First-principles data

crystal & symmetry & case & method & remark & E_f [eV/atom] & measured \\
\hline
NaLiNb2S6 & R3 & - & PBE+D2 & doubtful: it includes the strain energy of another functional's geometry & -0.96 & - \\
Hf2P3I3 & Pm & - & PBE+D3(BJ) & - & -0.57 & - \\
Al1 N7 Sc4 Y2 & Imm2, No. 44 & - & PET-OMAD-S (machine-learned potential) & - & -1.80 & - \\
O6 Pb1 Sr2 Zr1 & Pmm2, No. 25 & - & DFT (PBE) & doubtful: it includes the strain energy of another functional's geometry & -2.44 & - \\
Co1 In1 Ni1 & P3m1, No. 156 & - & revPBE & doubtful: it includes the strain energy of another functional's geometry & 0.39 & - \\
Cr1 O2 S2 V1 & Cmmm, No. 65 & - & DFT-LDA & doubtful: it includes the strain energy of another functional's geometry & -1.63 & - \\
Fe5 Pt3 & Im3̄m, No. 229 & - & DFT (PBE) & - & -0.04 & - \\
Nb1 O8 Ru3 & R3̄, No. 148 & - & DFT (PBE) & - & -1.34 & - \\
As2 Ga2 In3 P3 & Imm2, No. 44 & - & r2SCAN meta-GGA & doubtful: it includes the strain energy of another functional's geometry & -0.39 & - \\
Al2 Co6 Mn3 Sb1 & P3̄m1, No. 164 & - & DFT (PBEsol) & doubtful: it includes the strain energy of another functional's geometry & -0.26 & - \\
B2 CoAl & - & - & SevenNet-l3i5 (machine-learned potential) & - & -0.65 & formation enthalpy = -108.4 kJ/mol (B2) \\
Al1 B1 N2 & P4̄m2, No. 115 & - & MACE-MPA-0+D3(BJ) (machine-learned potential) & - & -1.12 & - \\
MnTe & Fm-3m & spins ferromagnetic & DFT (PBEsol) & - & 0.08 & MnTe (P63/mmc): formation enthalpy = -111.3 kJ/mol, or -0.5768 eV/atom (powder, 298 K, calorimetry) \\
Ba2 Fe1 In2 O6 & C2/m, No. 12 & - & PBE+U & - & -2.15 & - \\
CaTiO2Cl2 & Pmm2 & - & PBE+D3(BJ) & - & -2.56 & - \\
ordered Ir₂Ge₀.₅Si₀.₅ & R3̄m, No. 166 & - & DFT (PBEsol) & - & -0.22 & - \\
Fe6 Ge6 Pr1 & Cmcm, No. 63 & - & DFT (PBE) & - & -0.23 & - \\
Ba2 In1 Li1 O4 & P4/mmm, No. 123 & - & SevenNet-0 (machine-learned potential) & - & -2.06 & - \\
Mo1 S8 V2 W1 & P6̄m2, No. 187 & - & DFT (PBE) & doubtful: it includes the strain energy of another functional's geometry & -0.93 & - \\
Ba3CdSn4O12 & Pmm2 & - & DFT (PBE) & doubtful: it includes the strain energy of another functional's geometry & -1.92 & - \\
Bi1 Ge1 S4 Sb1 & I4̄m2, No. 119 & - & DFT (PBE) & - & -0.19 & - \\
Re1 Se4 Ti1 & P6̄m2, No. 187 & - & rev-vdW-DF2 & doubtful: it includes the strain energy of another functional's geometry & -0.57 & - \\
Al6 Mo1 Ti1 & Cmmm, No. 65 & - & PET-MAD-S 1.6 (machine-learned potential) & - & -0.41 & - \\
Ge2SnN4 & R3m & - & DFT (PBE) & - & 0.19 & - \\